DFT results

* CdI2-type SnSe2, uniaxially strained by +1.5% along [1-100]: PBE+D3(BJ) V/N 25.7 Å^3/atom; vs observed: unstrained SnSe2 (P-3m1): volume = 25.73 Å³/atom (diffraction)
* antifluorite Mg2Sn (Fm-3m, #225): PBE V/N 26.5 Å^3/atom; vs observed: volume = 25.73 Å³/atom (diffraction)
* ordered GaP0.5As0.25Sb0.25 (R3m, #160): r2SCAN+SOC V/N 22.9 Å^3/atom
* Lu2CuS4 (I4/mmm, #139): SevenNet-0 (machine-learned potential) V/N 19.6 Å^3/atom
* Sm2Co12P7 (P-6, #174): PBE V/N 12.2 Å^3/atom
* LiRh2As (Fm-3m, #225): PET-OMat-S (machine-learned potential) V/N 13.0 Å^3/atom
* H2ZnSiO4 (Pm, #6): PBEsol V/N 7.3 Å^3/atom
* Fe3Si (Fm-3m, #225): PET-OMat-S (machine-learned potential) V/N 10.9 Å^3/atom; vs observed: volume = 11.34 Å³/atom (diffraction)
* tetragonal BaTiO3, (100)-plane biaxial strain: -1.5%: rigid-ion Morse (force field) (remark: doubtful) V/N 12.7 Å^3/atom; vs observed: unstrained BaTiO3 (P4mm): volume = 12.81 Å³/atom (298 K, diffraction)
* rutile NbO2: revPBE V/N 12.1 Å^3/atom; vs observed: NbO2 (I41/a): volume = 11.72 Å³/atom (diffraction)
* SnGe2Se3 (C2/m, #12): PBE V/N 24.4 Å^3/atom
* W4S5Se3 (Cm), Cm order with 45% unlike pairs: PBE+D3(BJ) V/N 18.3 Å^3/atom
* Ge2ZrSiO6 (Pmm2, #25): PBEsol V/N 12.1 Å^3/atom
* vacancy-ordered double perovskite Cs2TeCl6 (Fm-3m), -1.6% uniaxial strain along [110]: PET-MAD-S 1.6 (machine-learned potential) V/N 32.3 Å^3/atom; vs observed: unstrained Cs2TeCl6 (Fm-3m): volume = 31.69 Å³/atom (diffraction)
* Te8S (C2, #5): LDA V/N 30.5 Å^3/atom
* CoAuIn2 (Cmmm, #65), (100)-plane biaxial strain: +3%: PET-OMat-S (machine-learned potential) V/N 21.2 Å^3/atom
* Ag (Fm-3m, #225): rSCAN V/N 17.2 Å^3/atom; vs observed: volume = 17.05 Å³/atom (293 K, diffraction)
* AgCuSn (I4mm, #107), at a pressure of 4 GPa: PET-OMat-S (machine-learned potential) V/N 17.4 Å^3/atom
* LiCaGaF6 (P-31c): PBE V/N 12.7 Å^3/atom
* Sn3Ge2Si (Cm), -1.2% uniaxial strain along [100]: PBEsol V/N 27.7 Å^3/atom
* TaNbVN3 (P-6), -1.5% biaxial strain in the (0001) plane: PBE V/N 10.6 Å^3/atom
* Pt3PdGe2Si2 (Pm, #6), uniaxially strained by -0.8% along [100]: r2SCAN V/N 15.7 Å^3/atom
* Pb3MgSnS5 (I4mm, #107), at a pressure of 2 GPa: PBEsol V/N 23.3 Å^3/atom
* GeS (R3m, #160): LDA V/N 18.9 Å^3/atom; vs observed: GeS (Pnma): volume = 20.48 Å³/atom (diffraction)
* ordered Ge0.75Si0.25 (R3m, #160): r2SCAN V/N 22.0 Å^3/atom
* TiO2 (P6222, #180), (10-10)-plane biaxial strain: +2%: PBE V/N 20.4 Å^3/atom; vs observed: unstrained TiO2 (P42/mnm): volume = 10.39 Å³/atom (300 K, diffraction)
* ordered Zr0.5Ti0.5N (P-6m2, #187): LDA V/N 10.3 Å^3/atom
* TaWC2 (P4/mmm, #123), (001)-plane biaxial strain: +1.2%: PBEsol V/N 10.8 Å^3/atom
* WRu4Ir (Amm2, #38), uniaxially strained by -3.6% along [100]: revTPSS V/N 13.6 Å^3/atom
* CuSe (F-43m, #216): revTPSS V/N 20.1 Å^3/atom; vs observed: CuSe (P63/mmc): volume = 19.31 Å³/atom (diffraction)
* AgCu2Al (R3m, #160): r2SCAN V/N 13.7 Å^3/atom
* macedonite (PbTiO3), (001)-plane biaxial strain: -0.8%: PET-MAD-S 1.6 (machine-learned potential) V/N 13.2 Å^3/atom; vs observed: unstrained PbTiO3 (P4mm): volume = 12.68 Å³/atom (298 K, diffraction)